Calculated properties

PBE gives FeCoPtNi (Pmmm) (-0.75% biaxial strain in the (001) plane) a computed band gap of 0.00 eV. PBE0@PBE gives SnPS3 (P21/c) a computed band gap of 3.16 eV. PBE gives Y2ScBN4 (I4/mmm, No. 139) a computed band gap of 0.00 eV. HSE06 predicts that Ag3Cl2Br (P-6m2) has a computed band gap of 2.06 eV. GW (G0W0@PBEsol) gives α-aluminum fluoride (+3% biaxial strain in the (0001) plane) a computed band gap of 12.25 eV. When unstrained AlF3 (R-3c) is measured, the band gap is 11.0 eV (approximate value). HSEsol gives a two-dimensional crystal of PtZrSnSe6 (on the lattice of HfZrSnSe6) a computed band gap of 1.35 eV. HSE06@PBE predicts that SnSi5N8 (Pm) (on the lattice of GeSi5N8) has a computed band gap of 4.73 eV. PBE gives Ir3Co (Cmmm, No. 65) (+2.25% biaxial strain in the (001) plane, other dimensions held) a computed band gap of 0.00 eV. rSCAN predicts that NiCuAl3 (P3m1) has a computed band gap of 0.00 eV. r²SCAN gives Sn3Ge3N8 (C2, No. 5) (+1% uniaxial strain along [100], other dimensions held) a computed band gap of 0.94 eV. PBE predicts that GeSi4C4Sn (P3m1, No. 156) (at 6 GPa) has a computed band gap of 0.00 eV. rev-vdW-DF2 gives InPO3 (R3m, No. 160) a computed band gap of 0.87 eV. GW (G0W0@PBE) predicts that LiBO2 (lithium metaborate) (I-42d, No. 122) (-0.5% uniaxial strain along [001]) has a computed band gap of 9.94 eV. Experimentally, unstrained LiBO2 (P21/c) has an optical gap of 7.56 eV (vacuum-UV transmission cutoff). PBE predicts that TaNbRu2 (P4/mmm) (+2.25% biaxial strain in the (001) plane, other dimensions held) has a computed band gap of 0.00 eV. HSE06+D3(BJ) gives HfGeO4 (hafnium germanate) (P-42_1m, No. 113) a computed band gap of 4.39 eV. PBE+D3(BJ) predicts that rock-salt strontium telluride (Fm-3m, No. 225) (+1.2% uniaxial strain along [001]) has a computed band gap of 1.84 eV. When unstrained SrTe (Fm-3m) is measured, the smallest direct gap is 3.6 eV (optical spectroscopy). r²SCAN gives L10 MnNi (at 12 GPa) a computed band gap of 0.00 eV. Experimentally, MnNi (L1_0, P4/mmm) at ambient pressure has a band gap of 0 eV (a metal, no gap). PBE predicts that Y2OTe2 (P-6m2, No. 187) (-2% uniaxial strain along [0001]) has a computed band gap of 0.69 eV. revPBE+D3(BJ) gives Cd2Zn3S4Se (R3m, No. 160) a computed band gap of 0.97 eV. optB88-vdW predicts that In3GaO6 (R3) has a computed band gap of 1.18 eV. GW (G0W0@PBE) gives ScTaO4 (scandium tantalate) (P-4m2, No. 115) a computed band gap of 3.80 eV. GLLB-SC predicts that a two-dimensional crystal of Sb2Se2Te (+0.8% biaxial strain in its plane) has a computed band gap of 1.23 eV. r²SCAN gives B2 IrAl (Pm-3m, No. 221) (at 7.5 GPa) a computed band gap of 0.00 eV. HSE06 gives wurtzite ZnSe (P63mc) a computed band gap of 2.55 eV. In the lab, it shows a band gap of 2.79 eV (hexagonal). PBE+U+D3(BJ) predicts that AuGaO2 (P3m1) has a computed band gap of 0.00 eV. PBE0@PBE predicts that realgar (arsenic monosulfide) (P2_1/c, No. 14) (+1.8% shear strain between [010] and [001]) has a computed band gap of 2.89 eV. When unstrained AsS (P21/c) is measured, the band gap is 2.4 eV (single crystal, photoconductivity threshold). PBE+D3(BJ) predicts that TiMoS4 (P-6m2, No. 187) has a computed band gap of 0.00 eV. PBE predicts that WTeMoO9 (P3m1) has a computed band gap of 1.33 eV. B3LYP gives La2ScInO6 (Fm-3m, No. 225) a computed band gap of 4.32 eV. HSE03 predicts that La3Sn2N3O4 (Immm, No. 71) has a computed band gap of 1.95 eV. MS2 predicts that PbSi3C2Ge2 (Amm2, No. 38) (at 10 GPa) has a computed band gap of 0.00 eV. PBE predicts that V4AlC3 MAX phase (+1.5% biaxial strain in the (0001) plane) has a computed band gap of 0.00 eV.